Computed values

Compound & Symmetry & Case & Theory & Remark & Cell volume per atom [Å^3/atom] & experimental value \\
\hline
TaNb2MoCo2 & Fmm2 & - & GAM & - & 15 & - \\
tetragonal FeSi$_{2}$ & - & -1.6% equibiaxial strain in (001) & SG4 & - & 12 & unstrained FeSi2 (P4/mmm): volume 12.88 Å³/atom (diffraction) \\
HgGa$_{4}$As$_{4}$Te & R3m & - & PET-OMat-S (machine-learned potential) & - & 26 & - \\
NiAl & P2$_{1}$3 & - & r²SCAN & - & 12 & NiAl (Pm-3m): volume 11.96 Å³/atom (diffraction) \\
TiNbAu & P4/nmm & +1.6% [100] uniaxial strain & MACE-MPA-0 (machine-learned potential) & - & 18 & - \\
Ni$_{3}$Sn$_{4}$ & C2/m & - & LDA & - & 17 & volume 17.86 Å³/atom (diffraction) \\
Ge$_{3}$N$_{2}$ & R$\bar{3}$m & - & HSE06 & - & 13 & - \\
FeGa$_{2}$Te$_{4}$ & P$\bar{4}$2m & -2.4% [001] uniaxial strain & r²SCAN & not the ground state & 30 & - \\
Hf2RuCu & Fm-3m & - & PBEsol & - & 17 & - \\
InBiO$_{4}$ & Cmmm & +0.75% equibiaxial strain in (001) & HISS & - & 13 & - \\
Cs$_{2}$GeF$_{2}$Cl$_{4}$ & I4/mmm & - & LDA & - & 24 & - \\
MgCdO$_{2}$ & R3m & - & PET-MAD-S 1.6 (machine-learned potential) & - & 14 & - \\
CaPtN & P4$_{2}$/mmc & +3% equibiaxial strain in (110) & PET-MAD-S 1.6 (machine-learned potential) & - & 17 & - \\
FrK$_{4}$Br$_{5}$ & Immm & +3.6% [010] uniaxial strain & r2SCAN+D3(BJ) & - & 40 & - \\
Y2PtAu & P4/mmm & - & WC & - & 22 & - \\
In$_{3}$GaS$_{3}$Se$_{3}$ & R3 & -2% equibiaxial strain in (0001) & LDA & - & 22 & - \\